DFT results

* cubic zirconium manganese cobalt silicide ZrMnCoSi in F-43m, cubic: HISS atomic volume 12.8 Å^3/atom
* anatase-type tin dioxide: SCAN+rVV10 atomic volume 13.5 Å^3/atom [lab value: SnO2 (P42/mnm): volume = 11.91 Å³/atom (diffraction)]
* orthorhombic CdSiPAs in I212121, orthorhombic: PET-MAD-S 1.6 (machine-learned potential) atomic volume 22.6 Å^3/atom
* orthorhombic magnesium niobium oxide MgNb2O5 in Cmcm, orthorhombic: GGA-PBEsol atomic volume 12.3 Å^3/atom